Computed values

[DFT-LDA] rhombohedral Sb in R-3m: volume = 30 Å³/atom [expt.: volume 30.21 Å³/atom (299 K, diffraction)]
[r2SCAN+D3(BJ)] ordered CdI1.5Cl0.5 in No. 166, two-dimensional (2D) nanosheet, layer count 2: mean distance to the nearest neighbour = 2.871 Å, height between the outermost atoms = 10.43 Å, mean spacing of the layers = 6.886 Å
[r²SCAN] ordered Ge0.75Si0.25 in No. 160, antimony substitutional on germanium (next to 4 Ge), 1-in-21 replacement (remark: doubtful: it includes the strain energy of another functional's geometry): substitution energy = 1.1 eV
[GGA-PBEsol] titania (TiO2) in No. 62, (001) facet, 13.5 Å thick: electron affinity = 4.0 eV [expt.: TiO2 (rutile, P42/mnm): electron affinity 3.9 eV (approximate)]
[GGA-PBE] InN3ScY in No. 44: hole mass (harmonic mean over directions) = 0.628 m_e, shear modulus (Hill average) = 96.04 GPa, Young's modulus (Hill average) = 241.7 GPa, Poisson's ratio (Hill average) = 0.259, longitudinal speed of sound in a polycrystal = 6.940 km/s
[rev-vdW-DF2] N2TaW in No. 187, (11-20) facet, 7.2 Å thick: density of states within about 0.2 eV of the Fermi level = 0.426 states/eV per atom
[optB88-vdW] A15 GaNb3 in No. 223: density of states within about 0.4 eV of the Fermi level = 1.272 states/eV per atom
[GGA-PBE] θ-aluminium oxide, (001) facet, 5.5 Å thick: electron affinity = 3.8 eV [expt.: Al2O3 (phase not stated): electron affinity 1.35 eV]